Cd₂RuLi (Fm3̄m, #225); PET-OMAD-S (machine-learned potential); formation energy from the elements 0.09 eV/atom
MoW₃S₅Se₃ (Cm, #8); PBE+D3(BJ); lattice parameter along the a axis 25.38 Å; b lattice parameter 3.200 Å; lattice parameter c 5.540 Å; mass density 7.900 g/cm³; mean nearest-neighbour distance 2.436 Å; conventional unit cell angle β 102.6 deg
Yb₂SO (P4/mmm, #123), +2% biaxial strain in the (001) plane, other dimensions held; MACE-MPA-0+D3(BJ) (machine-learned potential); strain energy per atom 11.75 meV per atom; direction-averaged in-plane stress σip (positive for tension) 5.021 GPa
Al₂InScO₆ (R3, #146), +1% biaxial strain in the (11-20) plane; MACE-MPA-0 (machine-learned potential); lowest ω_opt(Γ) (< 0 if imaginary) 165.6 cm^-1
calcite-type ScBO3 (R-3c); SCAN; harmonic mean of the directional hole effective masses 1.728 m₀
3R-niobium(IV) selenide (R3m, #160); LDA; electronic density of states near the Fermi level (within about 0.2 eV) 0.869 states/eV per atom; ⟨vF⟩ 2.634 10⁵ m/s
Al₄AsP₃ (P4̄3m, #215), +0.75% biaxial strain in the (111) plane; MACE-MPA-0 (machine-learned potential); average volume per atom 21.5 Å³ per atom
CaTi2GeO6 (Fm-3m); PBEsol; calculated direct band gap 1.949 eV
YGaN2 (P3m1); PBE (remark: doubtful); average electronic part of the relative permittivity 7.484; zero-frequency electronic refractive index (directional average) 2.736
LuAu2In (Fm-3m); PBEsol; average volume per atom 19.6 Å³ per atom [experiment: volume = 19.84 Å³/atom (diffraction)]
cubic perovskite strontium tin oxide; revPBE (remark: doubtful); harmonic mean of the directional hole effective masses 1.087 m₀
TiNaNBr (R3m, #160); PBEsol (remark: doubtful); electronic density of states near the Fermi level (within about 0.2 eV) 0.364 states/eV per atom; spin polarisation near the Fermi level 36.14 %
In₅Sb₂As₃ (C2, #5); r²SCAN; formation energy from the elements -0.32 eV/atom
TiHfPb₂O₆ (P4/mmm, #123), at 3 GPa; mBJ; calculated direct band gap 2.292 eV
Al₅YN₆ (P3m1, #156); HSE06@PBE; calculated electronic band gap 3.67 eV
YSc2In2N5 (Imm2); AM05; conduction-band effective mass 0.26 m₀